Volume, by material and method

Na2MoO2F4·H2O (P212121): calculated: r2SCAN+rVV10 11.72 Å³/atom | measured: 12.48 Å³/atom (173 K, diffraction)
C8H12N2O2 (P21/c): calculated: r2SCAN+rVV10 8.05 Å³/atom | measured: 8.44 Å³/atom (120 K, diffraction)
Na4SnTe4 (P212121): calculated: r2SCAN+rVV10 31.57 Å³/atom | measured: 32.46 Å³/atom (diffraction)
CuC4ONH7Cl (C2/m): calculated: r2SCAN+rVV10 10.04 Å³/atom | measured: 10.60 Å³/atom (100 K, diffraction)
double perovskite NaLaMgWO6 (C2/m): calculated: r2SCAN 12.01 Å³/atom; HSE06 11.99 Å³/atom | measured: 12.05 Å³/atom (diffraction)
GdRh3B (Pm-3m): calculated: PBE 14.99 Å³/atom; r2SCAN 14.74 Å³/atom; PBEsol 14.43 Å³/atom | measured: 14.64 Å³/atom (diffraction)
ε-Bi2O3: calculated: r2SCAN 18.18 Å³/atom; PBEsol 17.53 Å³/atom; LDA 17.04 Å³/atom | measured: 17.62 Å³/atom (293 K, diffraction)
C16H8Cl3Cu2N4S4Se4 (P-1): calculated: r2SCAN+rVV10 14.24 Å³/atom | measured: 14.44 Å³/atom (120 K, diffraction); 14.61 Å³/atom (293 K, diffraction)